DFT results

FeCl3 (P312) | r2SCAN+U+rVV10 | volume: 23.1 Å³/atom; vs measured: FeCl3 (R-3): volume 23.12 Å³/atom (diffraction)
CsKVCl6 (Cm) | r2SCAN+U+rVV10 | volume: 26.7 Å³/atom
Fr3KHg2F9 (P-3m1) | r²SCAN | volume: 20.4 Å³/atom
Ce4N2Se3 (C2/c) | r²SCAN | volume: 24.3 Å³/atom